Calculated properties

1. tetragonal LaBiO2I2 (P4mm), free-standing 2D crystal, 3-layer: SevenNet-0+D3(BJ) (machine-learned potential) cleavage energy 0.33 J/m2
2. trigonal magnesium zinc oxide MgZnO2 (P3m1): HSE06@PBE computed band gap 3.47 eV [measured: MgZnO2 (alloy, P63mc): band gap = 4.5 eV (film)]
3. B2 RuAl (Pm-3m), neutral Ru-on-Al antisite defect (RuAl), cell size N_atoms = 32: PBEsol mean outward shift of the defect site's first shell of neighbours -0.004 Å, largest shift of a host atom 0.019 Å
4. tetragonal intermetallic NaGa4 (I4/mmm): PBEsol density of states within about 0.2 eV of the Fermi level 0.208 states/eV per atom
5. hexagonal intermetallic YGa2 (P6/mmm): PBE lattice constant a 4.235 Å, lattice constant c 4.108 Å [measured: a = 4.211, c = 4.112 Å (diffraction)]
6. hexagonal molybdenum vanadium sulfide MoVS4 (P-6m2), Mo-site Sb (Sb_Mo), sublattice concentration 1/4: PBE+D3(BJ) density of states within about 0.4 eV of the Fermi level 0.434 states/eV per atom, spin polarisation near the Fermi level -17.32 %, net spin moment of the cell 2.794 μB, largest spin moment on one atom 0.700 μB
7. HfZrGe2S2 (P4mm), neutral Zr vacancy, 24-atom cell: PBE mean outward shift of the defect site's first shell of neighbours 0.004 Å, largest shift of a host atom 0.108 Å
8. Nb2TiMoN4 (P-3m1), W substituting for Ti, 1 in 4: revPBE density of states within about 0.4 eV of the Fermi level 0.404 states/eV per atom